GGA-PBEsol gives BaSc2La in P4/mmm a shear modulus (Hill average) of 15.04 GPa, a Young's modulus (Hill average) of 37.54 GPa, an elastic constant C11 of 51.02 GPa, an elastic constant C12 of -0.26 GPa, an elastic constant C13 of 22.69 GPa and an elastic constant C33 of 32.02 GPa. SevenNet-l3i5 (machine-learned potential) predicts that CuGaGe2O6 in R3 has a shear modulus (Hill average) of 53.39 GPa, a Young's modulus (Hill average) of 142.6 GPa, an elastic constant C11 of 286.9 GPa, an elastic constant C12 of 127.6 GPa, an elastic constant C13 of 70.59 GPa and an elastic constant C33 of 217.2 GPa. PET-OMAD-S (machine-learned potential) predicts that Mg4GeSe3S2 in Cm has a shear modulus (Hill average) of 43.14 GPa, a Young's modulus (Hill average) of 106.7 GPa, a highest zone-centre vibration of the computed cell of 263.6 cm⁻¹, an energy of mixing from Mg4GeS5 and Mg4GeSe5 in the I4 structure of 8.757 meV/atom, a Poisson's ratio (Hill average) of 0.236 and a longitudinal speed of sound in a polycrystal of 5.575 km/s. PET-OMAD-S (machine-learned potential) predicts that cubic MgTiIrZn in F$\bar{4}$3m, cubic has a shear modulus (Hill average) of 46.10 GPa, a Young's modulus (Hill average) of 124.9 GPa, an elastic constant C11 of 173.2 GPa, an elastic constant C12 of 127.6 GPa, an elastic constant C44 of 73.57 GPa and a Poisson's ratio (Hill average) of 0.354. GGA-PBEsol predicts that B1 cesium bromide has a shear modulus (Hill average) of 5.69 GPa, a Young's modulus (Hill average) of 14.83 GPa, an energy relative to the CsCl type structure of -5.49 meV/atom, a Poisson's ratio (Hill average) of 0.304 and a longitudinal speed of sound in a polycrystal of 2.308 km/s. Experimentally, CsBr (CsCl structure, Pm-3m) has a shear modulus of 8.85 GPa (polycrystal, 298 K, Voigt-Reuss-Hill average of single-crystal constants, from single-crystal elastic constants) and a longitudinal speed of sound of 2.464 km/s (polycrystal, derived from elastic constants and density, VRH average). Experimentally, CsBr (CsCl type, Pm-3m) has a Poisson's ratio of 0.262 (single crystal, 298 K, Hill average of single-crystal constants, ultrasonic pulse). Experimentally, CsBr (Pm-3m) has a Young's modulus of 22 GPa. PET-MAD-S 1.6+D3(BJ) (machine-learned potential) predicts that Cd5ZnSe2S2Te2 in Cm has a shear modulus (Hill average) of 15.55 GPa, a Young's modulus (Hill average) of 42.35 GPa, a highest zone-centre vibration of the computed cell of 295.3 cm⁻¹, an energy of mixing from Cd5ZnSe4Te2 and Cd5ZnS4Te2 in the Cm structure of -0.337 meV/atom, a Poisson's ratio (Hill average) of 0.362 and a longitudinal speed of sound in a polycrystal of 3.624 km/s. GGA-PBEsol predicts that monoclinic SrCF in C2/m, monoclinic has a shear modulus (Hill average) of 14.01 GPa, a Young's modulus (Hill average) of 38.81 GPa, a Poisson's ratio (Hill average) of 0.385, a longitudinal speed of sound in a polycrystal of 4.441 km/s and a transverse speed of sound in a polycrystal of 1.919 km/s. GGA-PBEsol gives MgCdIn4O8 in F-43m a shear modulus (Hill average) of 51.08 GPa, a Young's modulus (Hill average) of 136.7 GPa, a highest zone-centre vibration of the computed cell of 605.8 cm⁻¹, an energy of mixing from CdIn2O4 and MgIn2O4 in the Fd-3m structure of 7.766 meV/atom, a Poisson's ratio (Hill average) of 0.338 and a longitudinal speed of sound in a polycrystal of 5.696 km/s. GGA-PBEsol gives tetragonal ordered PtSe$_{0.75}$S$_{0.25}$ in I$\bar{4}$2m, tetragonal a shear modulus (Hill average) of 24.70 GPa, a Young's modulus (Hill average) of 69.55 GPa, a highest zone-centre vibration of the computed cell of 380.1 cm⁻¹ and a Poisson's ratio (Hill average) of 0.408. PET-MAD-S 1.6 (machine-learned potential) predicts that Na2PbSnCl6 in R3 has a shear modulus (Hill average) of 5.06 GPa, a Young's modulus (Hill average) of 13.77 GPa, an elastic constant C11 of 23.56 GPa, an elastic constant C12 of 15.62 GPa, an elastic constant C13 of 12.50 GPa and an elastic constant C33 of 20.78 GPa. PET-MAD-S 1.6 (machine-learned potential) predicts that rhombohedral Ti$_4$Pt in R$\bar{3}$m, rhombohedral has a shear modulus (Hill average) of 49.40 GPa, a Young's modulus (Hill average) of 130.8 GPa, an elastic constant C11 of 199.6 GPa, an elastic constant C12 of 94.23 GPa, an elastic constant C13 of 71.31 GPa and an elastic constant C33 of 237.6 GPa. GGA-PBEsol predicts that monoclinic Cd$_2$Hg$_3$ZnS$_6$ in Cm, monoclinic has a shear modulus (Hill average) of 18.09 GPa, a Young's modulus (Hill average) of 49.49 GPa, a Poisson's ratio (Hill average) of 0.368, a longitudinal speed of sound in a polycrystal of 3.722 km/s, a transverse speed of sound in a polycrystal of 1.702 km/s and an elastic Debye temperature of 197.9 K. PET-MAD-S 1.6 (machine-learned potential) predicts that tetragonal CdLa$_2$N$_2$ in I4/mmm, tetragonal (remark: doubtful: it relaxed to a cell whose proportions differ from the given one's by over 8%) has a shear modulus (Hill average) of 43.88 GPa, a Young's modulus (Hill average) of 107.9 GPa, an elastic constant C11 of 171.5 GPa, an elastic constant C12 of 68.92 GPa, an elastic constant C13 of 34.74 GPa and an elastic constant C33 of 65.03 GPa. PET-OMat-S (machine-learned potential) gives Zn4SeTe3 in Cmmm a shear modulus (Hill average) of 26.06 GPa, a Young's modulus (Hill average) of 66.78 GPa, a Poisson's ratio (Hill average) of 0.281, a longitudinal speed of sound in a polycrystal of 3.631 km/s, a transverse speed of sound in a polycrystal of 2.003 km/s and an elastic Debye temperature of 233.3 K. PET-OMat-S (machine-learned potential) predicts that YScCu2Te4 in P2/m has a shear modulus (Hill average) of 21.81 GPa, a Young's modulus (Hill average) of 55.75 GPa, a Poisson's ratio (Hill average) of 0.278, a longitudinal speed of sound in a polycrystal of 3.493 km/s, a transverse speed of sound in a polycrystal of 1.937 km/s and an elastic Debye temperature of 212.7 K. MACE-MPA-0 (machine-learned potential) gives monoclinic V$_4$Cr$_3$Fe in C2, monoclinic a shear modulus (Hill average) of 85.87 GPa, a Young's modulus (Hill average) of 228.4 GPa, a highest zone-centre vibration of the computed cell of 310.0 cm⁻¹, an energy of mixing from VCr and VFe in the Imma structure of 12.81 meV/atom, a Poisson's ratio (Hill average) of 0.330 and a longitudinal speed of sound in a polycrystal of 6.958 km/s. PET-MAD-S 1.6 (machine-learned potential) predicts that BaLaPd2Ga2 in P-3m1 has a shear modulus (Hill average) of 11.93 GPa, a Young's modulus (Hill average) of 33.62 GPa, an elastic constant C11 of 85.98 GPa, an elastic constant C12 of 69.85 GPa, an elastic constant C13 of 49.48 GPa and an elastic constant C33 of 65.15 GPa. GGA-PBEsol predicts that Sn2Ge2STe3 in R3m has a shear modulus (Hill average) of 27.18 GPa, a Young's modulus (Hill average) of 67.34 GPa, an elastic constant C11 of 91.81 GPa, an elastic constant C12 of 23.71 GPa and an elastic constant C13 of 28.46 GPa. SevenNet-0 (machine-learned potential) predicts that orthorhombic Cd$_5$BeS$_4$Se$_2$ in Pmm2, orthorhombic has a shear modulus (Hill average) of 15.52 GPa, a Young's modulus (Hill average) of 42.34 GPa, a Poisson's ratio (Hill average) of 0.364, a longitudinal speed of sound in a polycrystal of 3.913 km/s, a transverse speed of sound in a polycrystal of 1.811 km/s and an elastic Debye temperature of 207.5 K. PET-OMAD-S (machine-learned potential) predicts that rutile tin dioxide in P4$_2$/mnm, tetragonal has a shear modulus (Hill average) of 47.96 GPa, a Young's modulus (Hill average) of 132.3 GPa, a highest zone-centre vibration of the computed cell of 723.4 cm⁻¹, a Poisson's ratio (Hill average) of 0.379, a longitudinal speed of sound in a polycrystal of 5.996 km/s and a transverse speed of sound in a polycrystal of 2.646 km/s. Experimentally, it has a shear modulus of 101.7 GPa, a Young's modulus of 262 GPa (single crystal, Voigt-Reuss-Hill average of ultrasonic elastic constants), a Poisson's ratio of 0.294 (rutile, 298 K, Hill average from single-crystal constants, ultrasonic pulse), a longitudinal speed of sound of 7.02 km/s (rutile) and a transverse speed of sound of 3.84 km/s (rutile). PET-OMat-S (machine-learned potential) predicts that Hg3S2Se in C2/c has a shear modulus (Hill average) of 4.42 GPa, a Young's modulus (Hill average) of 11.31 GPa, a Poisson's ratio (Hill average) of 0.279, a longitudinal speed of sound in a polycrystal of 1.455 km/s, a transverse speed of sound in a polycrystal of 0.806 km/s and an elastic Debye temperature of 85.77 K. PET-OMAD-S (machine-learned potential) predicts that Y6Al2C in Fm-3m has a shear modulus (Hill average) of 41.39 GPa, a Young's modulus (Hill average) of 99.95 GPa, an elastic constant C11 of 99.47 GPa, an elastic constant C12 of 35.67 GPa, an elastic constant C44 of 49.27 GPa and a Poisson's ratio (Hill average) of 0.207. GGA-PBEsol predicts that rhombohedral KSbSe$_2$ in R$\bar{3}$m, rhombohedral has a shear modulus (Hill average) of 21.48 GPa, a Young's modulus (Hill average) of 54.00 GPa, an elastic constant C11 of 70.40 GPa, an elastic constant C12 of 18.81 GPa and an elastic constant C13 of 24.06 GPa. PET-OMat-S+D3(BJ) (machine-learned potential) predicts that ScSb2O4Cl in P4/mmm has a shear modulus (Hill average) of 49.33 GPa, a Young's modulus (Hill average) of 124.4 GPa, an elastic constant C11 of 192.1 GPa, an elastic constant C12 of 119.1 GPa, an elastic constant C13 of 37.93 GPa and an elastic constant C33 of 95.31 GPa.